DFT results

compound	symmetry	experimental value	functional	computed electronic band gap [eV]
Ba2BiNbO6	R3	Ba2BiNbO6 (double perovskite, R-3): band gap = 2.8 eV (film, 300 K, UV-vis-NIR absorption)	B1WC	4.01